Computed values

[r²SCAN] intermetallic CoAgAl2 (Fm-3m, #225), pressurized to 7.5 GPa: density of states within about 0.2 eV of the Fermi energy = 0.535 states/eV per atom, ⟨vF⟩ = 5.515 10⁵ m/s
[HSE06] CoPtIr2Ge2Si6 (Pm), -2% biaxial strain in the (001) plane: density of states within about 0.4 eV of the Fermi energy = 0.225 states/eV per atom, elastic strain energy = 4.587 meV/atom, avg. in-plane stress (+ = tension) = -2.343 GPa
[WC] intermetallic YRu (P63/mmc, #194): mean atomic volume = 22.4 Å^3/atom
[PBEsol+DMFT] intermetallic Co9ZnGa2 (P4/mmm, #123): largest screened d-shell local moment in the paramagnetic phase = 0.866 μB, maximum instantaneous local moment of a d shell = 1.582 μB, quasiparticle mass enhancement factor m*/mb = 2.455
[SCAN] CSbTi2 (P63/mmc, #194): calculated energy gap = 0.00 eV
[MVS] barium scandium hafnium oxide Ba3Sc2HfO9 (P-3m1, #164), (0001) biaxial strain, ε = +0.5%: density of states within about 0.4 eV of the Fermi energy = 0.800 states/eV per atom
[mBJ] SrMgO4 (C2) (remark: doubtful): me* = 2.26 m₀
[SCAN] magnesium metasilicate post-perovskite (Cmcm, #63), (001) biaxial strain, ε = -3%: mean atomic volume = 7.7 Å^3/atom [measured: unstrained MgSiO3 (Pbca): volume = 10.41 Å³/atom (diffraction)]
[HSE06] tantalum (Ta) (Im-3m, #229), under +3.38% shear between [001] and [110]: calculated energy gap = 0.00 eV [measured: unstrained Ta (Im-3m): band gap = 0 eV (a metal, no gap)]
[DD-r2SCANH] TlSnSbBr6 (P312), -1.2% biaxial strain in the (0001) plane: calculated energy gap = 3.39 eV
[mBJ+SOC] cubic perovskite lithium tantalate: me* = 0.51 m₀
[PBEsol] ordered Hf0.75Zr0.25O2 (P-4m2, #115), (110) biaxial strain, ε = -3%: unit-cell edge length a = 3.530 angstrom, unit-cell parameter c = 9.977 angstrom, crystal density = 10.09 g/cm3, mean nearest-neighbour distance = 2.063 angstrom, d_min(Zr–first shell) = 2.071 angstrom, largest Zr–ligand distance in the first coordination shell = 2.071 angstrom